Computed values

tetragonal Bi₂HoO₄Cl (No. 123) by PBEsol → lattice constant a 3.840 Å, lattice constant c 8.841 Å; vs experiment: a = 3.849, c = 8.885 Å (diffraction)
trigonal ordered Zr₀.₅Ti₀.₅As (No. 164) by PBEsol → density of states within about 0.2 eV of the Fermi level 0.371 states/eV per atom, shear modulus (Hill average) 73.74 GPa, Young's modulus (Hill average) 185.9 GPa, elastic constant C11 190.7 GPa, elastic constant C12 87.24 GPa, elastic constant C13 98.90 GPa
(010) monoclinic Cs₂NH₅ surface (No. 8), 8.8 Å thick by HSE06 → surface energy 0.1 J/m2
(100) tetragonal ReCs₃O₄ surface (No. 121), 6.7 Å thick by r2SCAN → surface energy 0.3 J/m2
tetragonal BeCN₂ (No. 122) by HSEsol → calculated smallest direct gap 5.859 eV
hexagonal Mo₄NbTaP₆ (No. 187) by MGGAC → density of states within about 0.4 eV of the Fermi level 0.434 states/eV per atom
tetragonal Mo₅Si₃ (No. 140), Al substitutional on Si (next to 8 Mo and 2 Si), 1 out of 18 by r2SCAN-L (remark: doubtful: it includes the strain energy of another functional's geometry) → substitution energy 0.3 eV
ZrNiAl-type SnPdLa by WC (remark: doubtful: it includes the strain energy of another functional's geometry) → energy of formation -1.0 eV/atom
Pb4Se3Te (Imm2), (100) surface, 6.2 Å film by r2SCAN → ionization energy 4.5 eV
Ti2GaSnGe2 (P1) by MACE-MPA-0 (machine-learned potential) → energy of formation -0.3 eV/atom
tetragonal In₆As₅Sb (No. 115) by r2SCAN+D3(BJ) → energy of formation -0.3 eV/atom
TbIr2Si2 (I4/mmm) by PBEsol → density of states within about 0.2 eV of the Fermi level 1.423 states/eV per atom, spin polarisation near the Fermi level -75.13 %, largest spin moment on one atom 5.881 μB; vs experiment: ordered moment = 8.1 μB (I, for Tb)